| Compound | Space group | System | experimental value | Functional | Remark | Computed smallest direct gap [eV] |
|---|---|---|---|---|---|---|
| trigonal lithium tellurite | P321 | - | - | HSE06 | - | 4.437 |
| tetragonal MnRe3Ga4Si4 | I4mm | uniaxial strain ε = +3% along [110] | - | r2SCAN | doubtful: the gap is so narrow that the bands may be crossed or inverted | 0.451 |
| tetragonal Ga2Se2Te | I41md | - | - | AM05 | - | 1.744 |
| tetragonal LiYSe2 | I41/amd | at the lattice parameters of LiYS2 | - | r2SCANh | - | 2.261 |
| trigonal KMgPCl6 | P312 | (10-10) in-plane biaxial strain of +2.4% | - | HSE06 | - | 4.166 |
| tetragonal K2SeCl4 | I4/mmm | - | - | HSE06 | - | 3.501 |
| monoclinic SbNS2F6 | C2/m | external pressure of 3 GPa | - | HSE06+D3(BJ) | - | 3.337 |
| monoclinic CsC2O2 | C2/m | uniaxial strain ε = -1.2% along [010] | - | HSE06 | - | 4.291 |
| monoclinic InGaAl4N3P3 | Cm | uniaxial strain ε = -3% along [100] | - | LDA | - | 0.549 |
| rhombohedral Sc2PbSnO6 | R3 | (0001) in-plane biaxial strain of +2% | - | PBEsol | - | 2.152 |
| tetragonal barium indate | P4/mmm | - | Ba2In2O5 (Ima2): optical gap 2.94 eV (at an unstated temperature, by diffuse reflectance spectroscopy, on a polycrystal) | HSE06 | - | 2.293 |
| tetragonal BaSiN2 | I-42d | +2.4% biaxial strain parallel to (110), zero out-of-plane strain | unstrained BaSiN2 (Cmce): band gap 4.1 eV (powder, diffuse reflectance) | RS-DDH | - | 3.836 |